Simulation summary

Mn<sub>2</sub>OSe (I-42d) (on the lattice of Cd2OSe) was studied in PET-OMat-S (machine-learned potential) (remark: without LO-TO splitting), where its highest-frequency Γ mode without LO–TO splitting equals 320 1/cm.
Ag<sub>2</sub>Ga<sub>2</sub>STe<sub>3</sub> (C2) (at 1.5 GPa) was studied in r2SCAN meta-GGA (remark: without LO-TO splitting), where its highest-frequency Γ mode without LO–TO splitting equals 327 1/cm.
Ga<sub>3</sub>AlAs<sub>2</sub>Sb<sub>2</sub> (Pmm2) (+0.8% biaxial strain in the (100) plane) was studied in MACE-MPA-0+D3(BJ) (machine-learned potential) (remark: without LO-TO splitting), where its highest-frequency Γ mode without LO–TO splitting equals 324 1/cm.
Within GGA-PBEsol, La2Cr2O3Se2 (I4/mmm) (remark: not the ground state; without LO-TO splitting) is found to have a highest-frequency Γ mode without LO–TO splitting of 444 1/cm.
alpha-ThSi2-type LaSi2 (I41/amd) was studied in r2SCAN meta-GGA (remark: without LO-TO splitting), where its highest-frequency Γ mode without LO–TO splitting equals 426 1/cm.
Cd<sub>2</sub>Hg<sub>3</sub>Te<sub>5</sub> (R3m) was studied in GGA-PBEsol (remark: without LO-TO splitting), where its highest-frequency Γ mode without LO–TO splitting equals 152 1/cm.
Cs<sub>2</sub>CaCd<sub>2</sub>Te<sub>4</sub> (C2/m) was studied in GGA-PBEsol (remark: without LO-TO splitting), where its highest-frequency Γ mode without LO–TO splitting equals 189 1/cm.
Within r2SCAN meta-GGA, ε-Au<sub>3</sub>In (at 9 GPa) (remark: without LO-TO splitting) is found to have a highest-frequency Γ mode without LO–TO splitting of 176 1/cm.
Ga<sub>3</sub>P<sub>2</sub>Sb (Cm) was studied in r2SCAN meta-GGA (remark: without LO-TO splitting), where its highest-frequency Γ mode without LO–TO splitting equals 367 1/cm. Experiment gives Ga3P2Sb (alloy, F-43m) a highest zone-centre phonon of 335 cm⁻¹ (film, Raman scattering).
2H-SiGe was studied in HSE06 hybrid DFT (remark: without LO-TO splitting), where its highest-frequency Γ mode without LO–TO splitting equals 420 1/cm. As measured, Si0.5Ge0.5 (diamond-type random alloy, Fd-3m) has a highest zone-centre phonon of 490 cm⁻¹ (film, 300 K, Raman scattering).
Within r2SCAN meta-GGA, Fr<sub>2</sub>CuAgTiS<sub>4</sub> (C222) (-1% uniaxial strain along [010]) (remark: without LO-TO splitting) is found to have a highest-frequency Γ mode without LO–TO splitting of 420 1/cm.
Within rVV10, Na<sub>2</sub>ScO<sub>6</sub>Br (R-3) (on the lattice of Na2ScO6I) (remark: without LO-TO splitting) is found to have a highest-frequency Γ mode without LO–TO splitting of 572 1/cm.